Simulation summary

- BiLi2 (space group Fd-3m, cubic): PET-OMat-S (machine-learned potential) volume 21 Å³ per atom
- HfPtTe4 (space group P2/m), at 2 GPa: r2SCAN+D3(BJ) volume 27 Å³ per atom
- CaZrPd4P4 (space group C2/m), +0.5% biaxial strain in the (100) plane: DFT (r2SCAN) volume 16 Å³ per atom
- ordered In0.5Ga0.5S0.5Se0.5 (space group R3m, rhombohedral): PBE+D3 volume 26 Å³ per atom
- AlGa5P3As3 (space group Pm, monoclinic), +3.6% biaxial strain parallel to (010): DFT-PBE volume 23 Å³ per atom
- Cd4CuNi (space group P6222, hexagonal): DFT-PBE volume 18 Å³ per atom
- skutterudite cobalt triarsenide: SevenNet-0 (machine-learned potential) volume 18 Å³ per atom [observed: volume 17.20 Å³/atom (diffraction)]
- TaGeSi (space group P3212, trigonal), +1% biaxial strain parallel to (11-20): MACE-MPA-0 (machine-learned potential) volume 15 Å³ per atom
- NiRuMo6 (space group Pm-3, cubic), under uniaxial strain of -3% in the [001] direction: PET-OMat-S (machine-learned potential) volume 15 Å³ per atom
- BiSbO2Te2 (space group Cmmm, orthorhombic), at 3 GPa: DFT (r2SCAN) volume 23 Å³ per atom
- MoW2VSi8 (space group P2/m, monoclinic), +2% biaxial strain parallel to (010): DFT-PBE volume 14 Å³ per atom
- Ru2BiScO6 (space group R3, rhombohedral): DFT-PBE volume 12 Å³ per atom
- tantalum pentoxide (space group I4/mmm, tetragonal), at 4.5 GPa: DFT-PBE volume 19 Å³ per atom [observed: Ta2O5 (Pmmm) at ambient pressure: volume 12.73 Å³/atom (diffraction)]
- PdCoGe (space group P-62m, hexagonal): SevenNet-l3i5 (machine-learned potential) volume 14 Å³ per atom
- GeSi6C (space group Pm), +1.6% uniaxial strain along [010]: DFT-PBEsol volume 18 Å³ per atom
- Pr2O3 (space group P-3m1): DFT (r2SCAN) volume 15 Å³ per atom [observed: Pr2O3 (P321): volume 15.40 Å³/atom (diffraction)]